DFT results

[HSE06] Rb3TlCu2Nb2O2Te6 (space group P21): calculated Eg^dir = 1.95 eV, calculated fundamental gap including spin–orbit effects = 1.54 eV
[HSE06] Sr2Si5N8 (space group Pnma): calculated Eg^dir = 4.60 eV; vs experimental value: Sr2Si5N8 (orthorhombic, Pmn21): band gap 4.68 eV (powder, diffuse reflection spectroscopy)
[HSE06] NaLiTiCl6 (space group R-3): calculated Eg^dir = 3.75 eV
[r²SCAN] Zr3N4 (space group C2/m): calculated Eg^dir = 1.17 eV; vs experimental value: Zr3N4 (cubic Th3P4 type, I-43d): band gap 1.6 eV (direct; spectroscopy combined with theory, soft X-ray spectroscopy)
[HSE06] 9R-BaSiO3: calculated Eg^dir = 5.59 eV
[HSE06] HfZrF8 (space group C2): calculated Eg^dir = 7.42 eV
[HSE06] Cs4TiO4 (space group I-4): calculated Eg^dir = 4.20 eV
[HSE06] Rb4SeS (space group P4/mmm): calculated Eg^dir = 2.81 eV, calculated fundamental gap including spin–orbit effects = 2.75 eV